Simulation summary

1. B2 MnZn (Pm-3m): r²SCAN highest magnetic moment on any atom 3.82 μB, spontaneous magnetization 0.00 T, absolute spin polarisation at the Fermi level 0.00 %, energy of the lowest non-ferromagnetic order relative to the ferromagnetic state -27.1 meV per magnetic atom; vs observed: Mn0.50Zn0.50 (alloy, β1, CsCl type, Pm-3m): ordered moment 3.4 μB (for Mn, canted, total Mn moment, neutron diffraction)
2. ruthenium rhenium oxide RuReO4 (Pnc2): r²SCAN bulk modulus B0 249 GPa
3. Ba2AsI (R-3m), light: lamp, lifetime: 1, gap: HSE06, bands: semilocal: a photovoltaic cell's simulation (drift-diffusion, with HSE06's gap and AMSET on r²SCAN's bands) power conversion efficiency under lamp illumination 19.3 %, open-circuit voltage under lamp illumination 0.83 V, Jsc/Pin under the lamp 315 mA/W, PV cell fill factor in lamplight 73 %
4. FeBSe3 (P-1): r²SCAN+rVV10 formation energy per atom -0.23 eV per atom
5. mercury gallium sulfide HgGa2S2 (P-3m1): r²SCAN+rVV10 volumetric mass density 6.04 g/cm3, energy relative to competing phases 7 meV atom⁻¹, cohesive energy of the solid 3.20 eV per atom, N(EF) 0.06 per eV per atom
6. rubidium titanium telluride RbTiTe2 (R-3m): r²SCAN+rVV10 theoretical band gap Eg 0.00 eV
7. Th2SbON (I-4m2): r²SCAN+rVV10 cell volume per atom 20.9 Å3/atom
8. zirconium niobium silicide ZrNbSi2 (P21/c): r²SCAN volumetric mass density 6.00 g/cm3, energy relative to competing phases 68 meV atom⁻¹, cohesive energy of the solid 6.16 eV per atom, N(EF) 0.32 per eV per atom
9. GeSbBr8 (P-1): r²SCAN+rVV10 volumetric mass density 4.17 g/cm3, energy relative to competing phases 10 meV atom⁻¹, cohesive energy of the solid 2.46 eV per atom
10. manganese iron indium oxide MnFe3In4O12 (Pmmn): r²SCAN+U+rVV10 theoretical band gap Eg 1.91 eV
11. scandium(III) telluride (Sc2Te3) (P3112): a learned potential, on a structure that the potential relaxed and DFT didn't volume after relaxation with a machine-learning interatomic potential instead of DFT 29.00 Å3/atom, formation energy from a machine-learning potential on its own relaxed structure without DFT relaxation -1.368 eV per atom, ML-potential decomposition energy (negative if stable, structure relaxed by the potential and not by DFT) 46 meV atom⁻¹; vs observed: Sc2Te3 (Fddd): volume 29.41 Å³/atom (298 K, diffraction)
12. lithium silver fluoride Li2AgF6 (P42/mnm): PBE0 theoretical minimum vertical gap between the valence and conduction bands 3.13 eV, volumetric mass density 3.78 g/cm3
13. BiSbF (C2/m): r²SCAN+rVV10 volumetric mass density 7.85 g/cm3, energy relative to competing phases 39 meV atom⁻¹, cohesive energy of the solid 3.23 eV per atom, N(EF) 0.07 per eV per atom
14. cristobalite-type boron arsenate (I-4): r²SCAN cell volume per atom 11.4 Å3/atom; vs observed: volume 11.26 Å³/atom (diffraction)
15. HfGaSbO6 (P21/c): r²SCAN+rVV10 formation energy per atom -2.49 eV per atom
16. CaB2H8 (Pmna): r²SCAN cell volume per atom 8.0 Å3/atom